Simulation summary

[r2SCAN meta-GGA] ZrGeO4 (space group P4/nbm, tetragonal): volume = 10.3 Å³/atom; vs experiment: ZrGeO4 (I41/a): volume 10.41 Å³/atom (diffraction)
[PET-OMAD-S (machine-learned potential)] hexagonal diamond Si (space group P63/mmc): volume = 20.0 Å³/atom; vs experiment: Si (Fd-3m): volume 20.02 Å³/atom (300 K, diffraction)
[DFT (PBE)] Y2InN3 (space group C2/m, monoclinic): volume = 14.2 Å³/atom
[PET-OMat-S (machine-learned potential)] Ni2Zn2SbAs (space group P4mm, tetragonal), -0.5% uniaxial strain along [001]: volume = 15.2 Å³/atom
[DFT (PBEsol)] CuAl2B6 (space group C2/m, monoclinic), -1.2% biaxial strain in the (001) plane: volume = 8.3 Å³/atom
[DFT (PBE)] NbZrWN3 (space group I4mm, tetragonal): volume = 11.1 Å³/atom
[DFT (PBEsol)] VCoB2 (space group I-4m2, tetragonal), at 5 GPa: volume = 8.1 Å³/atom
[SevenNet-0 (machine-learned potential)] In3B2AlSb6 (space group C222, orthorhombic) (remark: doubtful: it relaxed to a cell whose proportions differ from the given one's by over 8%): volume = 28.0 Å³/atom
[SevenNet-0 (machine-learned potential)] Cs2Pb2Cl3Br3 (space group Pmmm, orthorhombic), +0.8% uniaxial strain along [010]: volume = 40.8 Å³/atom
[DFT (PBEsol)] TiVO4 (space group I-4m2), +2% biaxial strain in the (110) plane: volume = 11.1 Å³/atom
[r2SCAN+D4] Mg3SeTe2 (space group P3m1), -1% biaxial strain in the (0001) plane: volume = 30.4 Å³/atom
[GFN1-xTB (tight binding)] wurtzite AlP, +2% uniaxial strain along [11-20]: volume = 21.7 Å³/atom
[DFT (PBE)] Fe3Ge (space group Pm-3m, cubic): volume = 12.0 Å³/atom; vs experiment: Fe3Ge (P63/mmc): volume 12.21 Å³/atom (diffraction)
[PET-OMat-S (machine-learned potential)] RuV2NbO8 (space group Cm), +0.75% uniaxial strain along [001]: volume = 12.9 Å³/atom
[PET-OMat-S (machine-learned potential)] In2GaAl3P6 (space group Cm, monoclinic): volume = 22.6 Å³/atom
[PET-OMAD-S (machine-learned potential)] ZrCo6Ge6 (space group P6/mmm), -0.8% biaxial strain in the (11-20) plane: volume = 12.6 Å³/atom; vs experiment: unstrained ZrCo6Ge6 (P6/mmm): volume 13.32 Å³/atom (diffraction)
[PET-MAD-S 1.6 (machine-learned potential)] rock salt InSb (space group Fm-3m, cubic), +1% uniaxial strain along [111]: volume = 28.2 Å³/atom; vs experiment: unstrained InSb (F-43m): volume 33.98 Å³/atom (diffraction)
[SCAN] 2H-ZnS: volume = 19.3 Å³/atom; vs experiment: volume 19.81 Å³/atom (diffraction)
[PET-OMat-S (machine-learned potential)] Cu3In5Sn3Sb (space group Amm2), -0.8% uniaxial strain along [010]: volume = 24.7 Å³/atom
[GFN1-xTB (tight binding)] InGa2N3 (space group P3m1, trigonal): volume = 14.3 Å³/atom
[DFT (PBEsol)] cubic perovskite LaAlO3: volume = 10.8 Å³/atom; vs experiment: volume 11.08 Å³/atom (diffraction)
[rigid-ion Morse (force field)] SnSi2O6 (space group C222, orthorhombic), at 12 GPa: volume = 11.2 Å³/atom
[PBE+D3(BJ)] Ga3SbTe6 (space group R3m): volume = 27.2 Å³/atom
[DFT (PBE)] CoNiSi4 (space group R-3m, rhombohedral): volume = 13.0 Å³/atom
[SCAN] Na2Be2AsSb (space group P-6m2, hexagonal): volume = 20.8 Å³/atom
[DFT (PBE)] alpha-Ti: volume = 17.4 Å³/atom; vs experiment: volume 17.64 Å³/atom (diffraction)
[DFT (PBEsol)] 3R-CuInO2: volume = 13.7 Å³/atom; vs experiment: volume 13.60 Å³/atom (diffraction)
[rev-vdW-DF2] WZrSe2Te2 (space group P3m1, trigonal): volume = 25.0 Å³/atom
[MACE-MPA-0 (machine-learned potential)] Co2NiSi6 (space group Immm, orthorhombic): volume = 13.1 Å³/atom
[LAK] CaCd2As2 (space group P-3m1, trigonal), +3% biaxial strain in the (0001) plane: volume = 26.4 Å³/atom; vs experiment: unstrained CaCd2As2 (P-3m1): volume 23.99 Å³/atom (diffraction)
[DFT (PBE)] Sn2GeC (space group P-4m2, tetragonal): volume = 22.5 Å³/atom
[TPSS] 4H-Ge (space group P63/mmc, hexagonal), +2.4% biaxial strain in the (0001) plane: volume = 24.7 Å³/atom; vs experiment: unstrained Ge (Fd-3m): volume 22.64 Å³/atom (298 K, diffraction)